Crystal  Space group  System  Functional  Remark  Result  experiment
Hf4S4Te3Se  -  sheet  SevenNet-l3i5 (machine-learned potential)  doubtful: the cell and its end members may not have kept one structure  ΔE_mix vs. isostructural 2D HfSTe and 2D HfSSe -4.663 meV/atom  -
rhombohedral Zr₂PtNiSn₂  R3m, rhombohedral  -  MACE-MPA-0 (machine-learned potential)  -  wavenumber of the lowest-lying optical phonon at the Brillouin zone centre (negative if imaginary) 86.44 cm-1  -
hexagonal MoIr  P6̄m2, hexagonal  (112̄0) face, 8.3 Å thick film  SCAN  doubtful: it includes the strain energy of another functional's geometry  γ_surf 3.18 J/m^2  -
tetragonal CaPbB₄C₄  I422, tetragonal  neutral Pb on the Ca site (PbCa), supercell size: 40 atoms  PBE  -  mean outward relaxation of the nearest neighbours around the defect 0.053 Å; largest atomic shift in the host crystal 0.079 Å  -
Ta2O5  Cmmm  -  PBE  -  mean atomic volume 14.1 Å^3/atom  Ta2O5 (Pmmm): volume 12.73 Å³/atom (diffraction)
orthorhombic ordered TiSi₀.₅Ge₀.₅  Pmmm, orthorhombic  -  LDA  -  electronic density of states near the Fermi level (within about 0.4 eV) 0.625 states/eV per atom  -
monoclinic HfVSe₄  C2/m, monoclinic  -  rev-vdW-DF2  -  formation energy from the elements -0.97 eV per atom  -
orthorhombic SnSSe  Imma, orthorhombic  (110) face, 10.6 Å thick film  PBE  -  theoretical bandgap 0.62 eV  SnSSe (alloy, P-3m1): band gap 1.59 eV (nanostructure, diffuse reflectance)
rhombohedral SnBiSbTe₄  R3m, rhombohedral  sheet, 2-layer slab  LDA  -  electron band mass 0.10 m₀  -
orthorhombic PtSi  Pnma  Sb substituting for Si, 25% Sb  PBEsol  -  lattice parameter a 5.953 Å; lattice parameter b 3.671 Å; length of lattice vector c 5.984 Å; doped-site bond distance d_avg, averaged over the 8 nearest neighbours 2.813 Å; change in average atomic volume 9.732 %  -
monoclinic Co₅Ni  P2/m, monoclinic  (001) face, 12.0 Å thick film  LDA  -  net spin moment 1.44 μ_B/atom  -
Nb3CN2  P-6m2  (11-20) surface, 4.5 Å film  PBE  -  γ_surf 2.77 J/m^2  -